G₀W₀@HSE06 predicts that K2AgVS4 [Fddd] (on the r2SCAN+rVV10 structure) has a calculated least direct gap of 2.94 eV.
PBE+D3 predicts that hcp Cd [P63/mmc] has a lattice constant a of 2.998 Å and a lattice constant c of 5.461 Å. Experimentally, it has a = 2.98, c = 5.63 Å (hcp, 298 K).
r2SCAN predicts that Mn3B4 [Immm] has a spin moment of Mn of 2.45 μB. Measurements on it find an ordered moment of 2.92 μB (powder, for Mn, Mn at 2(c) site, neutron diffraction).
HSEsol predicts that monoclinic ZrS$_{3}$ (zirconium trisulphide) [P2$_{1}$/m] has a calculated band gap of 1.8 eV. In experiments on it, the optical gap is 2.17 eV (monoclinic, single crystal, optical transmission).
SCAN gives layered perovskite SRO214 an elastic constant C33 of 273 GPa, an elastic constant C44 of 66.6 GPa and an elastic constant C66 of 59.1 GPa. As measured, Sr2RuO4 (I4/mmm) has a C33 of 257.2 GPa (tetragonal layered perovskite, single crystal, 4 K, resonant ultrasound spectroscopy), a C44 of 69.5 GPa (tetragonal layered perovskite, single crystal, 4 K, resonant ultrasound spectroscopy) and a C66 of 65.5 GPa (tetragonal layered perovskite, single crystal, 4 K, resonant ultrasound spectroscopy).
PBEsol gives tetragonal Ta$_{2}$Mn$_{3}$O$_{8}$ [I4$_{1}$/a] a formation energy of -2.1 eV/atom.
PBEsol predicts that 1T-zirconium disulphide (r2SCAN+rVV10 optimized structure) (remark: on the structure from r²SCAN+rVV10) has an electronic permittivity of 9.65. Experimentally, it has an electronic permittivity of 9.23 (in the basal plane, infrared reflectivity).
vdW-DF2 gives 1T-titanium(IV) selenide a bulk modulus of 29 GPa.